{"compound": "B2 CoAl", "space_group": "Pm-3m", "system": "+2.25% uniaxial strain along [001]", "method": "WC", "calculated Eg [eV]": 0.00, "lab value": "unstrained CoAl (Pm-3m): band gap = 0 eV (metallic, no gap)"}
{"compound": "HfZrN2", "space_group": "Pmmn", "system": "-1% biaxial strain in the (001) plane", "method": "r²SCAN", "calculated Eg [eV]": 0.00}
{"compound": "rhombohedral LaAlO₃", "space_group": "R3̄c, No. 167", "system": "-1% (0001) biaxial strain", "method": "r2SCAN0", "calculated Eg [eV]": 6.57, "lab value": "unstrained LaAlO3 (R-3c): band gap = 5.6 eV (single crystal, optical measurement)"}
{"compound": "monoclinic MgCd₄ZnTe₆", "space_group": "Cm, No. 8", "system": "+0.5% (001) biaxial strain", "method": "LDA", "calculated Eg [eV]": 0.78}
{"compound": "monoclinic GeSiN₂O", "space_group": "P2₁, No. 4", "system": "(100) biaxial strain, ε∥ = +1.5%, ε⊥ = 0", "method": "HSE06@PBE", "calculated Eg [eV]": 4.87}
{"compound": "hexagonal La₅AgPb₃", "space_group": "P6₃/mcm, No. 193", "system": "+0.8% (101̄0) biaxial strain", "method": "PBE", "calculated Eg [eV]": 0.00}
{"compound": "hexagonal CdZnS₂", "space_group": "P6₃mc, No. 186", "system": "+2% (101̄0) biaxial strain", "method": "GW (G₀W₀@PBE)", "calculated Eg [eV]": 2.10}
{"compound": "rhombohedral Cd₂In₃GaO₈", "space_group": "R3̄m, No. 166", "method": "HSE06@PBE", "calculated Eg [eV]": 2.34}
{"compound": "monoclinic TaBiP₂O₁₀", "space_group": "Pm, No. 6", "system": "cell parameters taken from TaBiV₂O₁₀", "method": "PBE", "calculated Eg [eV]": 0.00}
{"compound": "monoclinic NaMgGaO₃", "space_group": "C2/c, No. 15", "method": "HSE06+D3(BJ)-ATM", "calculated Eg [eV]": 3.98}
{"compound": "Na3BrI2", "space_group": "P-3m1", "system": "+3% biaxial strain in the (0001) plane", "method": "GW (G₀W₀@PBE)", "calculated Eg [eV]": 5.36}
{"compound": "ZrSiCSn", "space_group": "Pmn21", "system": "on the lattice of GeSiCSn", "method": "r²SCAN", "calculated Eg [eV]": 0.00}